Simulation summary

Compound; Space group; System; Theory; Remark; Ionization potential (IP) [eV]; lab value
GeSbTe3; R-3; sheet, 1 layer; r2SCAN+D3(BJ); -; 5.06; -
GaNiO₃; -; film with its surfaces parallel to the (001) planes, about 9 Å thick ({0001} on the underlying hexagonal axes), with Sc for the outermost Ga; hybrid DFT (HSE06); -; 7.74; -
rhombohedral In₂TeS; R3m, No. 160; 2D sheet, 3 layers; HSE06+D3; doubtful; 6.11; -
Na2CN2; C2/m; (010) surface, 9.9 Å film; DFT-PBEsol; -; 4.42; -
(1 0 0)-oriented monoclinic Sr₅S₄Se surface; C2/m, No. 12; 12.3 Å film; HSEsol; -; 4.02; -
YTaO4; Pmn21; (110) surface, 9.7 Å film; DFT-PBEsol; doubtful: the cells may differ in a second way, such as a distortion that only some of them made, so their differences needn't come from the stated change; 5.80; -
(0 0 1)-oriented cubic ZrS₂ surface; Fd-3m, No. 227; 5.1 Å film; r2SCAN+SOC; -; 6.27; ZrS2 (P-3m1): ionisation energy 6.9 eV (single crystal, (001) face, photoemission threshold)
(0 0 1)-oriented monoclinic TaRhO₄ surface; P2/c, No. 13; 7.7 Å film; HSE12s; -; 7.19; -